Computed values

## silicon, at 8 gigapascals
TPSS results
volume: 18.8 Å³ per atom
lab value: Si (Fd-3m) at ambient pressure: volume 20.02 Å³/atom (diffraction)